Computed values

Formula & Symmetry & Case & expt. & Method & Remark & Result \\
\hline
Li$_{2}$TiSiO$_{5}$ & P4/nmm & - & - & PET-OMat-S (machine-learned potential) & - & average volume per atom 10 A^3/atom \\
SrSc2PbO6 & P4/mmm & at 9 GPa & - & PBEsol & - & cell length a 4.001 Å; unit-cell edge length c 8.031 Å; ρ$_{calc}$ 6.208 g/cm³; mean nearest-neighbor separation 2.162 Å; minimum first-shell coordination distance d$_{min}$ of Pb 2.829 Å; longest center-to-vertex distance in the Pb coordination polyhedron 2.906 Å \\
TaNbSe$_{5}$ & Cm & - & - & MACE-MPA-0 (machine-learned potential) & doubtful: it relaxed to a cell whose proportions differ from the given one's by over 8% & average volume per atom 32 A^3/atom \\
V$_{2}$WGe$_{6}$ & C222 & - & - & RPBE & - & average volume per atom 16 A^3/atom \\
Nb$_{4}$BPTe$_{2}$ & P-3m1 & -0.75% biaxial strain in the (0001) plane & - & PET-OMat-S (machine-learned potential) & - & average volume per atom 18 A^3/atom \\
Ti$_{2}$HfMoC$_{4}$ & P2/m & - & - & PET-MAD-S 1.6 (machine-learned potential) & - & average volume per atom 11 A^3/atom \\
NiAl & R-3m & +0.8% biaxial strain in the (0001) plane & unstrained NiAl (Pm-3m): volume 11.96 Å³/atom (diffraction) & PBE & - & average volume per atom 13 A^3/atom \\
ordered GaSe$_{0.5}$S$_{0.5}$ & P6$_{3}$mc & - & - & PBE+D3(BJ) & - & m$_{e}$* 0.16 m0 \\
Pb4S3Se & R-3m & +3% shear strain between [1-100] and [0001] & - & PBE & - & computed direct gap E$_{g}$,dir 0.460 eV \\
HgMgSeTe & R3m & - & - & AM05 & - & heat of formation -0.6 eV atom⁻¹ \\
Al2NP & R3m & +1.6% uniaxial strain along [1-100] & - & PBEsol & - & average volume per atom 15 A^3/atom \\
2H-CuInO2 & P63/mmc & +3.6% biaxial strain in the (0001) plane & unstrained CuInO2 (3-layer polytype, R-3m): highest zone-centre phonon 678 cm⁻¹ (powder, Raman) & r2SCAN+D3(BJ) & without LO-TO splitting & maximum zone-center phonon frequency (no LO-TO splitting) 724 cm⁻¹ \\
Al$_{3}$BiAsSb & P3m1 & - & - & r2SCAN & - & Hill-averaged shear modulus G$_{H}$ 32.83 GPa; VRH Young's modulus 82.45 GPa; c$_{11}$ 104.7 GPa; c$_{12}$ 33.61 GPa; c$_{13}$ 28.40 GPa \\
Cu$_{3}$PAs & Cmme & - & - & PBE & - & heat of formation 0.1 eV atom⁻¹ \\
Bi$_{2}$S$_{3}$ & - & nanosheet, +3% uniaxial strain along a shortest lattice vector & - & LDA & - & m$_{e}$* 0.14 m0 \\
Re3P & I-42m & - & - & PBEsol & - & average DOS within approximately ±0.4 eV of the Fermi level 0.606 states/eV per atom \\
Fe$_{6}$TeSe$_{5}$ & R3 & at 8 GPa & - & LDA & - & maximum local spin moment 2.611 μB \\
ScZnInC$_{2}$ & P-4m2 & - & - & TPSS & - & average volume per atom 16 A^3/atom \\
In3GaTe4 & I422 & +1% biaxial strain in the (001) plane & - & r2SCAN & - & computed E$_{gap}$ 0.4 eV \\
Hf4S5Te3 & Pm & -1.5% uniaxial strain along [010] & - & rev-vdW-DF2 & - & average DOS within approximately ±0.4 eV of the Fermi level 0.175 states/eV per atom \\
AlSb & Pmmn & - & - & PBEsol & - & average DOS within approximately ±0.2 eV of the Fermi level 0.479 states/eV per atom; average Fermi velocity 7.323 10⁵ m/s \\
TiSe$_{2}$ & - & nanosheet & - & PET-MAD-S 1.6 (machine-learned potential) & - & minimum optical phonon frequency ω$_{min}$ at the Γ point (imaginary modes negative) 54.33 cm⁻¹ \\
HfZrO4 & Cmmm & -3% biaxial strain in the (001) plane, other dimensions held & - & PBE0@PBE & - & computed direct gap E$_{g}$,dir 6.657 eV \\
cubic CsMnF3 & Pm-3m & - & ordered moment 4.77 μB (for Mn, 10 K, neutron powder diffraction) & PBE+U & - & maximum local spin moment 4.695 μB \\